DFT results

At the GGA-PBEsol level, VCrIr3Mn3 (space group P-6m2) (+1% uniaxial strain along [11-20]) shows an atomic volume of 12.3 A^3/atom.
At the HSE level, HfW2N2 (space group Immm) shows an atomic volume of 11.8 A^3/atom.
According to GGA-PBEsol, BaScO3 (space group Pm-3m) has an atomic volume of 14.2 A^3/atom.
At the vdW-DF-cx level, Al4BaGa3 (space group P4/mmm) shows an atomic volume of 21.2 A^3/atom.
According to r²SCAN, O3VZn (space group Cmcm) has an atomic volume of 13.9 A^3/atom.
At the HISS level, Ag2InScTi2 (space group I4mm) (remark: doubtful) shows an atomic volume of 19.4 A^3/atom.
At the HSE level, FePd (space group I41/amd) shows an atomic volume of 14.1 A^3/atom.
According to r²SCAN, zinc-blende Si0.5Ge0.5 has an atomic volume of 21.3 A^3/atom.
At the HSE level, BeHg3TeS3 (space group R3m) (-2.4% uniaxial strain along [1-100]) shows an atomic volume of 24.5 A^3/atom.
At the GGA-PBEsol level, ordered In0.5Ga0.5N (space group R3m) (under biaxial strain of +2% in the (0001) plane) shows an atomic volume of 13.8 A^3/atom.
According to GGA-PBEsol, BaSn2 (space group P-3m1) has an atomic volume of 34.3 A^3/atom. As measured, it has a volume of 34.65 Å³/atom (293 K, diffraction).
At the B1WC level, Ga2Al2PAs3 (space group R3m) shows an atomic volume of 21.8 A^3/atom.
According to LDA, HfGeO4 (space group I41/a) has an atomic volume of 10.0 A^3/atom. Experimentally, it has a volume of 10.34 Å³/atom (diffraction).
According to PET-OMat-S (machine-learned potential), As2BiGa4N (space group I-42m) has an atomic volume of 21.8 A^3/atom.
At the r²SCAN+SOC level, ZrAu2Al (space group P63/mmc) shows an atomic volume of 18.4 A^3/atom.
At the SevenNet-0 (machine-learned potential) level, MoNbP3V (space group R3) (under biaxial strain of -1.6% in the (0001) plane) shows an atomic volume of 14.5 A^3/atom.